Calculations on selenium-site bromine (Br(Se)) (site 6 of 7) in TiPt3SSe7 (space group No. 6) (14.3% Br doping) with LDA yield a density of states within about 0.4 eV of the Fermi level of 0.356 states/eV per atom.
Calculations on the (11-20) surface of GaAlSb2 (space group R3m) (8.8 Å film) with r2SCAN yield an electron affinity of 3.99 eV.
Calculations on body-centered cubic K with PBEsol yield a volume of 70.8 Å³/atom. When it is measured, the volume is 72.23 Å³/atom (78 K, diffraction).
With PBE, we obtain for carbon-site nitrogen (N(C)) in Si2CGe (space group No. 186) (site fraction 1/8) a lattice constant a of 3.475 Å, a lattice constant c of 11.85 Å, a mean distance from the doped site to its 4 nearest neighbours of 2.068 Å and a change in volume per atom of 0.592 %.
Calculations on PbCdTe2 (space group No. 31) with PET-OMAD-S (machine-learned potential) (remark: doubtful: it relaxed to a cell whose proportions differ from the given one's by over 8%) yield a volume of 31.1 Å³/atom.
With PBE+D3(BJ), we obtain for the (110) sphalerite-type CdSe surface (film 6.6 angstroms in thickness) an electron affinity of 4.20 eV. Experimentally, CdSe (hexagonal, P63mc) has an electron affinity of 4.95 eV.
With LDA, we obtain for the (111) surface of vacancy-ordered double perovskite Cs2SnCl6 (space group Fm-3m) (6.2 Å film) an ionization potential of 6.97 eV.
Calculations on gallium-site zinc (Zn(Ga)) (site 3 of 5) in Ga5AlAs6 (space group No. 156) (site fraction 1/20) with PET-OMat-S (machine-learned potential) yield a substitution energy of 0.38 eV.
Calculations on a (001) film of Li4NH (about 10 Å thick, with Cu for the outermost Li) with BLYP yield an ionization potential of 4.18 eV.
Calculations on ordered Mg0.5Cd0.25Zn0.25O (space group No. 156) with PBE (remark: without LO-TO splitting) yield a highest zone-center phonon of 595 cm-1.
With HSE06@PBE, we obtain for a (100)-oriented surface of stishovite (SiO2) (film 6.3 angstroms in thickness) a calculated smallest direct gap of 6.670 eV. As measured, bulk SiO2 (P42/mnm) has an optical gap of 8.75 eV (single crystal, 290 K, optical absorption threshold).
Calculations on an atomically thin sheet of ordered HfPtSe3.5S0.5 with PW91 (remark: doubtful: it includes the strain energy of another functional's geometry) yield an energy of mixing from HfPtSe4 and HfPtS4 as such sheets of 5.180 meV/atom.